We ran MS2 on rhombohedral sodium metaborate (No. 167) and found that its atomic volume is 10.7 Å^3/atom. Experiment gives it a volume of 11.08 Å³/atom (diffraction).

When GdAs (Fm-3m) is calculated with r2SCAN meta-GGA, the atomic volume is 25.5 Å^3/atom. As measured, it has a volume of 25.08 Å³/atom (diffraction).

We ran HSE06 hybrid DFT on Li3N (P6/mmm) and found that its atomic volume is 10.7 Å^3/atom. When it is measured, the volume is 11.36 Å³/atom (diffraction).

When monoclinic thallous telluride (No. 15) is calculated with optB88-vdW, the atomic volume is 34.7 Å^3/atom. As measured, Tl2Te (C2/c) has a volume of 32.68 Å³/atom (293 K, diffraction).